Computed values

According to DFT (LDA), TaNbTe4 (space group P3m1) (2 + 2 superlattice) has a DOS within ~0.4 eV of EF of 0.773 states/eV per atom.

According to DFT-PBEsol, BaCaCuZn₄Ge₃ (space group #25) (1 + 1 superlattice) has a DOS within ~0.4 eV of EF of 0.323 states/eV per atom.

Experimentally, ZrS2 (1T, P-3m1) has a band gap of 1.68 eV. At the mBEEF level, ZrS₂ (space group #166) shows a computed band gap Eg of 1.3 eV.

In experiments on CeO2 (Fm-3m), a = 5.411 Å (cerianite) and the density is 7.13 g/cm³ (298 K). At the DFT-HSE06 level, ceria (CeO₂) (space group #225) shows an a-axis lattice constant of 5.395 Å, a density of 7.282 g cm⁻³, a ⟨dNN⟩ of 2.336 Å and an average distance from Ce to its 8 nearest neighbors of 2.336 Å.

Experiment gives NiO (Fm-3m) a shear modulus of 90.8 GPa (at 298 K, from the elastic constants) and a Young's modulus of 231.9 GPa (single crystal, 298 K). According to MACE-MPA-0 (machine-learned potential), NiO (space group #131) has a GH of 27.09 GPa, a Hill-averaged Young's modulus of 73.22 GPa, a single-crystal elastic constant C11 of 102.5 GPa, a single-crystal elastic constant C12 of 65.03 GPa, a single-crystal elastic constant C13 of 26.88 GPa and a single-crystal elastic constant C33 of 356.8 GPa.

According to DFT-HSE06, PtGeTe (space group #198) has a computed band gap Eg of 0.5 eV.

According to DFT-PBEsol, NiGe (space group #191) has a density of 7.901 g cm⁻³, a ⟨dNN⟩ of 2.428 Å, an a-axis lattice constant of 4.949 Å, a lattice constant c of 3.905 Å and an average distance from Ni to its 10 nearest neighbors of 2.452 Å.

In the lab, AlN (P63mc) shows a volume of 10.43 Å³/atom (diffraction). According to DFT (LDA), wurtzite AlN (space group #186) has a volume of 10 A^3/atom.